formula	space group	system	functional	result	lab value
La2NiMnS6	Fm-3m	at 5 GPa	PBEsol	unit cell dimension a 8.896 Å; mass per unit volume 5.507 g/cc; mean NN distance 2.398 Å; shortest Ni nearest-neighbour distance 2.206 Å; longest Ni–neighbour distance in the first coordination sphere 2.206 Å; relative volume change -4.411 %	-
IrPt2NiSi2	R-3m, rhombohedral	-	LDA	unit cell dimension a 3.363 Å; c-axis length 26.55 Å; mass per unit volume 13.35 g/cc; mean NN distance 2.386 Å	-
NaAuCl2	Amm2	-	PBEsol	unit cell dimension a 3.849 Å; cell length b 3.624 Å; c-axis length 12.32 Å; mass per unit volume 5.619 g/cc; mean NN distance 2.646 Å	-
In2TeSe	R3m, rhombohedral	-	PBE+D3(BJ)	unit cell dimension a 4.187 Å; c-axis length 25.39 Å; mass per unit volume 5.638 g/cc; mean NN distance 2.756 Å	-
Ga4TeSe2S	P3m1	-	PBE+D3(BJ)	unit cell dimension a 3.810 Å; c-axis length 15.97 Å; mass per unit volume 4.934 g/cc; mean NN distance 2.466 Å	-
HfNi2Si2	I4/mmm, tetragonal	(001) plane strained biaxially by +2.4%	PBE	unit cell dimension a 3.843 Å; c-axis length 9.446 Å; mass per unit volume 8.381 g/cc; mean NN distance 2.406 Å; shortest Si nearest-neighbour distance 2.270 Å; longest Si–neighbour distance in the first coordination sphere 2.306 Å	-
ScGaO3	R3c	-	PBE	unit cell dimension a 5.216 Å; c-axis length 13.93 Å; mass per unit volume 4.936 g/cc; mean NN distance 1.975 Å; shortest Sc nearest-neighbour distance 2.076 Å; longest Sc–neighbour distance in the first coordination sphere 2.179 Å	-
fcc Ca	Fm-3m	-	PBE	unit cell dimension a 5.528 Å; mass per unit volume 1.576 g/cc; mean NN distance 3.909 Å; shortest Ca nearest-neighbour distance 3.909 Å; longest Ca–neighbour distance in the first coordination sphere 3.909 Å	a = 5.588 Å (α, cF4, 298 K), density = 1.55 g/cm³ (fc cubic, 293 K)
strontium titanate	Imma, orthorhombic	ε_[100] = -1.5%, uniaxial	PBEsol	unit cell dimension a 5.425 Å; cell length b 7.802 Å; c-axis length 5.546 Å; mass per unit volume 5.191 g/cc; mean NN distance 2.075 Å; shortest Ti nearest-neighbour distance 1.945 Å	unstrained SrTiO3 (Pm-3m): density = 5.13 g/cm³ (synthetic)
brucite-type H2CdO2	-	-	r2SCAN+D3(BJ)	unit cell dimension a 3.512 Å; c-axis length 4.565 Å; mass per unit volume 4.987 g/cc; mean NN distance 1.236 Å; shortest H nearest-neighbour distance 0.968 Å; longest H–neighbour distance in the first coordination sphere 0.968 Å	a = 3.5 Å (hP3), density = 4.79 g/cm³ (hexagonal)
ZrSSe	C2/m	-	PBE+D3(BJ)	unit cell dimension a 13.35 Å; cell length b 3.689 Å; c-axis length 6.376 Å; mass per unit volume 4.834 g/cc; mean NN distance 2.588 Å; β (conventional cell) 117.7 °	-
W2Re2SSe7	Pm, monoclinic	ε_[100] = +3.6%, uniaxial	r2SCAN+D3(BJ)	unit cell dimension a 5.925 Å; cell length b 3.210 Å; c-axis length 12.91 Å; mass per unit volume 8.959 g/cc; mean NN distance 2.480 Å; shortest S nearest-neighbour distance 2.371 Å	-
MgZn3Se4	P3m1	+1.5% biaxial strain in the (0001) plane	PBE	unit cell dimension a 4.152 Å; c-axis length 13.31 Å; mass per unit volume 4.484 g/cc; mean NN distance 2.500 Å; shortest Se nearest-neighbour distance 2.482 Å; longest Se–neighbour distance in the first coordination sphere 2.604 Å	-
CuMnO2	P-1, triclinic	ε_[001] = -1.5%, uniaxial	PBE	unit cell dimension a 2.897 Å; cell length b 3.194 Å; c-axis length 5.840 Å; mass per unit volume 5.290 g/cc; mean NN distance 1.863 Å; shortest Cu nearest-neighbour distance 1.841 Å	CuMnO2 (triclinic distorted delafossite, C-1 setting, P-1): a = 5.575, b = 2.88, c = 5.893 Å (2 K, neutron powder diffraction, on the paper's own axes); unstrained CuMnO2 (crednerite, C2/m): density = 5.3 g/cm³
molybdenum monoboride	I41/amd, tetragonal	-	LDA	unit cell dimension a 3.090 Å; c-axis length 16.82 Å; mass per unit volume 8.830 g/cc; mean NN distance 2.073 Å; shortest B nearest-neighbour distance 1.850 Å; longest B–neighbour distance in the first coordination sphere 1.850 Å	a = 3.12, c = 17 Å (Bg), density = 8.8 g/cm³ (α)
RbK5NiBi5	Pmmn, orthorhombic	-	PBE	unit cell dimension a 5.626 Å; cell length b 14.81 Å; c-axis length 12.14 Å	-
ZrTiO4	Cmmm	+1.5% uniaxial strain along [001]	PBE	unit cell dimension a 6.666 Å; cell length b 6.753 Å; c-axis length 3.180 Å; mass per unit volume 4.712 g/cc; mean NN distance 2.009 Å; shortest Ti nearest-neighbour distance 1.968 Å	unstrained ZrTiO4 (orthorhombic, Pbcn): density = 5.15 g/cm³ (theoretical density from unit cell)
Ti2ZnSn	Pmmm, orthorhombic	at 3 GPa	PBEsol	unit cell dimension a 2.902 Å; cell length b 3.984 Å; c-axis length 5.642 Å; mass per unit volume 7.124 g/cc; mean NN distance 2.735 Å; shortest Ti nearest-neighbour distance 2.659 Å	-
SnSi3	P3m1, trigonal	-	r²SCAN	unit cell dimension a 4.004 Å; c-axis length 26.86 Å; mass per unit volume 3.614 g/cc; mean NN distance 2.434 Å; shortest Sn nearest-neighbour distance 2.519 Å; longest Sn–neighbour distance in the first coordination sphere 2.701 Å	-
Zr3HfO8	R-3m, rhombohedral	at 10 GPa	PBEsol	unit cell dimension a 3.532 Å; c-axis length 34.61 Å; mass per unit volume 7.728 g/cc; mean NN distance 2.157 Å; shortest Zr nearest-neighbour distance 2.165 Å; longest Zr–neighbour distance in the first coordination sphere 2.173 Å	-
Mn2O3	R-3c	no spin	PBEsol	unit cell dimension a 4.546 Å; c-axis length 14.05 Å; mass per unit volume 6.254 g/cc; mean NN distance 1.854 Å	Mn2O3 (phase not stated): density = 4940 kg/m³
TmFe2Sb2	P4/nmm, tetragonal	-	PBE	unit cell dimension a 4.276 Å; c-axis length 10.67 Å	-
CaYAl8	Cmmm, orthorhombic	ε_[010] = +2.4%, uniaxial	PBE	unit cell dimension a 5.935 Å; cell length b 11.72 Å; c-axis length 5.914 Å; mass per unit volume 2.785 g/cc; mean NN distance 2.731 Å; shortest Y nearest-neighbour distance 3.218 Å	-
Fe2Co2SbAs	F-43m	-	PBE	unit cell dimension a 11.26 Å	-
GaAlN2	P3m1	+3.6% uniaxial strain along [1-100]	PBE	unit cell dimension a 3.251 Å; c-axis length 15.32 Å; mass per unit volume 4.535 g/cc; mean NN distance 1.930 Å; shortest N nearest-neighbour distance 1.909 Å; longest N–neighbour distance in the first coordination sphere 1.990 Å	-
lanthanum scandate	C2/m, monoclinic	(100) plane strained biaxially by -0.5%	r²SCAN	unit cell dimension a 13.63 Å; cell length b 3.872 Å; c-axis length 6.158 Å; mass per unit volume 4.748 g/cc; mean NN distance 2.107 Å; shortest Sc nearest-neighbour distance 1.994 Å	unstrained LaScO3 (perovskite, Pnma): density = 5.786 g/cm³ (from unit-cell volume)
ErCo4B	P6/mmm, hexagonal	-	PBE	unit cell dimension a 4.976 Å; c-axis length 6.812 Å	a = 4.979, c = 6.869 Å
L12 AuCu3	Pm-3m	-	PBEsol	unit cell dimension a 3.713 Å; mass per unit volume 12.57 g/cc; mean NN distance 2.626 Å; shortest Au nearest-neighbour distance 2.626 Å; longest Au–neighbour distance in the first coordination sphere 2.626 Å	a = 3.75 Å (L1_2)
WMoO5	Amm2, orthorhombic	(001) plane strained biaxially by +3.6%	r²SCAN	unit cell dimension a 3.926 Å; cell length b 3.871 Å; c-axis length 12.78 Å; mass per unit volume 6.149 g/cc; mean NN distance 1.929 Å; shortest O nearest-neighbour distance 1.830 Å	-
In2Sn2O7	C2/m	at 6 GPa	PBEsol	unit cell dimension a 6.731 Å; cell length b 8.653 Å; c-axis length 5.277 Å; mass per unit volume 6.310 g/cc; mean NN distance 1.976 Å; average Sn-site bond length (4 nearest neighbors) 1.956 Å	-
ZrTaSi2	P21/m, monoclinic	ε_[001] = -0.8%, uniaxial	PBEsol	unit cell dimension a 5.138 Å; cell length b 3.778 Å; c-axis length 6.600 Å; mass per unit volume 8.514 g/cc; mean NN distance 2.539 Å; shortest Ta nearest-neighbour distance 2.624 Å	-
Eu5Ge2Bi2	Cmce, orthorhombic	-	PBE+U	unit cell dimension a 16.69 Å; cell length b 8.596 Å; c-axis length 8.418 Å	-